DFT results

In the lab, La3In (Pm-3m) shows a volume of 32.88 Å³/atom (diffraction). Cu3Au-type La3In was studied in DFT-PBE, where its mean atomic volume equals 32.7 Å^3/atom.
Within r2SCAN+D3(BJ), ZrGeTe4 in Cmc21, #36 (uniaxial strain ∥ [001]: -2.4%) is found to have a longest Ge–X distance (X = first-shell neighbor) of 2.834 Å and an average Poisson strain of 0.708 %.
Within HSE06@PBE, CsLiTaNbO6 in R3m, #160 is found to have a calculated minimum direct band gap of 4.576 eV.
Within DFT (LDA), HfTi2VO8 in P2, #3 (uniaxial strain ∥ [010]: -1%) is found to have a longest V–X distance (X = first-shell neighbor) of 1.927 Å and an average Poisson strain of 0.449 %.
Within PET-OMAD-S (machine-learned potential), HgZnSn2O6 in R3, #146 ((0001) in-plane biaxial strain of +1.2%) is found to have a ΔE vs. the undeformed cell of 3.408 meV/atom and a mean in-plane normal stress in the tension-positive convention of 3.610 GPa.
TaAs2 in I4/mmm was studied in rev-vdW-DF2, where its heat of formation equals -0.21 eV atom⁻¹.
Sr2HfSnO6 in P4/mmm, #123 was studied in r2SCAN+rVV10, where its calculated band gap equals 3.57 eV.
Within DFT (LDA), MgCu6O7 in C2/m, #12 (remark: doubtful) is found to have a mean atomic volume of 8.9 Å^3/atom.
K2NiF4-type Sr2ZrO4 ((001) in-plane biaxial strain of -3%) was studied in BLYP (remark: doubtful), where its electron effective mass m* equals 0.52 m0.
PtCu4 in Immm, #71 was studied in MACE-MPA-0 (machine-learned potential), where its bulk modulus B equals 156 GPa.
MgZnCl4 in P2/m, #10 was studied in PET-OMat-S+D3(BJ) (machine-learned potential), where its bulk modulus B equals 26 GPa.
Within RPBE, Al2NP in P3m1 (remark: without LO-TO splitting) is found to have a highest phonon wavenumber at q = 0 (without LO–TO splitting) of 620 cm⁻¹.